Simulation summary

| Compound | Space group | Case | Method | Remark | Result | experiment |
|---|---|---|---|---|---|---|
| 6H-perovskite Ru₂CaBa₃O₉ | - | - | HSE06 | - | calculated E_g (direct) 2.74 eV | - |
| NaCd2InTe4 | I-42m | - | r²SCAN+rVV10 | - | shear modulus of elasticity 9 GPa; E 24 GPa | - |
| Pd₂Te₃ (0001) surface | No. 166 | - | RPBE | - | energy of oxygen adsorption with the revised Perdew–Burke–Ernzerhof (RPBE) functional 1.97 eV; *CO adsorption energy ΔE from RPBE -0.01 eV; RPBE adsorption energy difference ΔE_O − ΔE_CO 1.984 eV | - |
| PbTb₂O | No. 129 | - | vdW-DF-cx | - | atomic volume 22.1 Å^3/atom | - |
| AgPd₂Zr₂ | No. 139 | - | r²SCAN | - | atomic volume 18.5 Å^3/atom | - |
| Ag2HgSiSe4 | I-42m | (001) surface | r²SCAN | - | surface formation energy 0.22 J/m2 | - |
| CsCl-type TcTi (110) surface | - | - | r²SCAN | - | E_ads of CO (r2SCAN) -2.515 eV | - |
| Ga₃CoNb₂ | No. 194 | - | r²SCAN | - | magnetic moment per atom 0.00 Bohr magnetons per atom | - |
| BeZnTe₂ | No. 115 | - | r²SCAN+rVV10 | - | crystal elongation from the Wulff construction 1; flatness of the equilibrium crystal shape 1.01; percentage of total facet area from the dominant form in the equilibrium morphology 69 %; surface energy weighted by Wulff facet area fractions 0.49 J/m2; nanoparticle formation energy (size 5 nm) -0.377 eV atom⁻¹; equilibrium morphology sphericity 0.90 | - |
| La₃Si₂O₇Cl₃ | No. 4 | - | r²SCAN | - | magnetic moment per atom 0.00 Bohr magnetons per atom | - |
| Ga₇FeCu₈O₁₆ | No. 1 | - | r²SCAN | - | K_0 107 GPa | - |
| Cu₂BaGeS₄ | No. 152 | - | HSE06 | - | calculated E_g (direct) 2.39 eV | band gap 2.49 eV (UV-vis diffuse reflectance) |
| Hg3CdTe4 | P-43m | (310) surface | r²SCAN+rVV10 | - | surface formation energy 0.35 J/m2 | - |
| Zn₄Rh₄Ba₃ (110) surface | No. 217 | - | r²SCAN | on (110), next to Ba, Rh and Zn | E_ads(dissociated H₂, adjacent fragments, r2SCAN) -1.25 eV | - |
| ZnBi₂O₅ | No. 61 | silver in an interstitial position (Agᵢ) | the study of a defect in DD-RSH-CAM (with r²SCAN's lattice and size correction) | - | E_C − E_D (DD-RSH-CAM) 0.12 eV; DD-RSH-CAM acceptor transition level of the defect relative to the valence band maximum 2.07 eV | - |
| V3O5 | P-1 | - | r²SCAN+U | - | density 4.69 g/cm^3; ΔE vs. competing phases -10 meV per atom | V3O5 (P2/c): density 4.73 g/cm³ |
| ZnSHBr | No. 186 | - | HSE06 | - | calculated E_g (direct) 4.39 eV; calculated electronic band gap E_g with SOC included 4.18 eV | - |
| CrSi | P213 | - | r²SCANh | - | formation energy -0.06 eV atom⁻¹ | formation enthalpy -53.3 kJ/mol (298 K, Knudsen effusion mass spectrometry) |
| VHf₂₄Ge₁₅ | No. 44 | - | r²SCAN | - | atomic volume 18.8 Å^3/atom | - |
| CuSbTe | No. 12 | - | optB86b-vdW | - | density 6.26 g/cm^3; ΔE vs. competing phases 127 meV per atom; N(E_F) 0.16 per eV per atom | - |
| Al₆Co₅Mn (100) surface | No. 65 | - | r²SCAN | on (100), N next to Co and Mn, H to Co | NH₃ dissociation barrier relative to the adsorbed molecule at the r2SCAN level 1.22 eV; r2SCAN NH₃(g) dissociative chemisorption barrier 0.32 eV; transition-state energy E_TS for dissociative adsorption of NH₃ (r²SCAN) 0.32 eV | - |
| Sn₂ZrO₆ | No. 136 | - | an optimally tuned hybrid (PBE-based, with a spin-orbit correction) | - | offset of the lowest direct gap above the band gap, calculated with the optimally tuned hybrid 0.00 eV | - |
| Ga₂Sb₂Te₅ | No. 164 | - | LDA | - | density 6.82 g/cm^3; ΔE vs. competing phases 74 meV per atom; N(E_F) 0.37 per eV per atom | - |
| Ti₃ScAs₂ | No. 107 | - | r²SCAN | - | crystal elongation from the Wulff construction 1; flatness of the equilibrium crystal shape 1.059; surface energy weighted by Wulff facet area fractions 1.49 J/m2; nanoparticle formation energy (size 5 nm) -0.813 eV atom⁻¹; equilibrium morphology sphericity 0.93 | - |